Simulation summary

crystal  symmetry  case  method  remark  result  lab value
Sr2Ti2Sb2OF2  I4/mmm  -  GGA-PBEsol  -  formation energy from the elements -2.31 eV/atom  -
Ca2FeNbO6  Amm2  -  GGA-PBE  -  cell volume per atom 12.3 Å3/atom  -
CsGeI2Br  Pmmm  -  r²SCAN  -  calculated electronic band gap 1.82 eV  -
ScNi5  P6/mmm  -2.4% uniaxial strain along [0001], other dimensions held  GGA-PBEsol  -  near-Fermi-level density of states (DOS, window half-width ≈ 0.2 eV) 0.978 states/eV per atom; spin polarization near the Fermi level -26.69 %; largest on-site spin moment 0.372 Bohr magnetons  -
Tl<sub>2</sub>LiBiCl<sub>6</sub>  No. 123  -  GGA-PBE  -  lowest zone-centre optic mode frequency (negative when imaginary) -39.62 1/cm  -
R8 Si  R-3  -  GGA-PBE  -  energy relative to the diamond cubic phase 160.4 meV/atom  -
VNbCP  No. 187  -1.6% biaxial strain in the (10-10) plane  GGA-PBE  -  cell volume per atom 12.2 Å3/atom  -
BiSbSeTe<sub>2</sub>  No. 160  -  r²SCAN+D3(BJ)  -  formation energy from the elements -0.27 eV/atom  -
alpha-Sn  Fd-3m  -  r²SCAN  -  cell volume per atom 35.3 Å3/atom  volume = 34.19 Å³/atom (diffraction)
Zr<sub>5</sub>SiN<sub>8</sub>  No. 166  -  PET-MAD-S 1.6 (machine-learned potential)  -  elastic stiffness coefficient c<sub>44</sub> 59.02 GPa; VRH Poisson's ratio 0.320; longitudinal wave speed c<sub>L</sub> in a polycrystal 7.597 km/s; transverse wave speed c<sub>T</sub> in a polycrystalline solid 3.906 km/s; θ<sub>D</sub>^el 558.4 K  -
HInO<sub>2</sub>  No. 31  -  GGA-PBEsol  without LO-TO splitting  highest-frequency Γ mode without LO–TO splitting 1843 1/cm  -
cubic SrTiO<sub>3</sub>  -  +1% uniaxial strain along [001]  PET-OMat-S (machine-learned potential)  -  lowest zone-centre optic mode frequency (negative when imaginary) -178.5 1/cm  -
Mg<sub>3</sub>Ru<sub>2</sub>  No. 213  +1% biaxial strain in the (001) plane  GGA-PBE  -  crystal density 5.386 g/cm^3; average nearest-neighbor distance 2.709 Å; d<sub>min</sub>(Ru–first shell) 2.552 Å; largest Ru–ligand distance in the first coordination shell 2.992 Å; out-of-plane strain ε<sub>⊥</sub> for the (001) orientation -0.977 %  -
Pt<sub>5</sub>Se<sub>4</sub>  No. 14  -  GFN1-xTB (tight binding)  -  cell volume per atom 19.6 Å3/atom  volume = 18.35 Å³/atom (diffraction)
VSnAs<sub>2</sub>Cl<sub>2</sub>  No. 10  -  LDA  -  net magnetic moment μ 0.08 μB/atom  -
CoTi  Pm-3m  on the lattice of CoFe  GGA-PBE  -  near-Fermi-level density of states (DOS, window half-width ≈ 0.2 eV) 1.139 states/eV per atom; largest on-site spin moment 0.431 Bohr magnetons  -
Hf<sub>2</sub>ZrCN<sub>2</sub>  No. 44  -  PW91  -  cell volume per atom 12.2 Å3/atom  -
Na<sub>2</sub>FeGe<sub>2</sub>O<sub>6</sub>  No. 43  -  PBE+U  -  net magnetic moment μ 0.36 μB/atom  -
Si<sub>2</sub>GeO<sub>6</sub>  No. 21  +2% uniaxial strain along [100], other dimensions held  GGA-PBEsol  doubtful  directional harmonic mean hole mass ⟨1/m<sub>h</sub>*⟩⁻¹ 2.829 m₀; elastic strain energy 3.069 meV/atom  -
MnP-type FeAs  -  at 5 GPa  CHGNet 0.3.0 (machine-learned potential)  -  cell volume per atom 12.9 Å3/atom  FeAs (Pnma) at ambient pressure: volume = 13.81 Å³/atom (diffraction)
Ti  Fm-3m  -  GGA-PBE  -  lattice parameter a 4.104 Å; crystal density 4.600 g/cm^3; average nearest-neighbor distance 2.902 Å  Ti (fcc, Fm-3m): a = 4.02 Å (film, nanostructure, nanocrystalline, initial growth stage, ion-beam sputtered); Ti (α, hexagonal, P63/mmc): density = 4.5 g/cm³
Al  -  -  GGA-PBE  -  elastic stiffness coefficient c<sub>44</sub> 33.15 GPa; VRH Poisson's ratio 0.330; longitudinal wave speed c<sub>L</sub> in a polycrystal 6.579 km/s; transverse wave speed c<sub>T</sub> in a polycrystalline solid 3.317 km/s; θ<sub>D</sub>^el 434.9 K  C44 = 28.5 GPa (cubic, single crystal, 298 K), Poisson's ratio = 0.34, longitudinal speed of sound = 6374 m/s (293 K), transverse speed of sound = 3100 m/s (fcc, 293 K), Debye temperature = 408 K (single crystal, from elastic constants, from literature single-crystal elastic constants)
PtBi2  P31m  -  r²SCAN  -  formation energy from the elements -0.22 eV/atom  -
Ge<sub>2</sub>SbGaTe<sub>5</sub>  No. 156  -0.5% biaxial strain in the (0001) plane  LDA  -  near-Fermi-level density of states (DOS, window half-width ≈ 0.2 eV) 0.283 states/eV per atom  -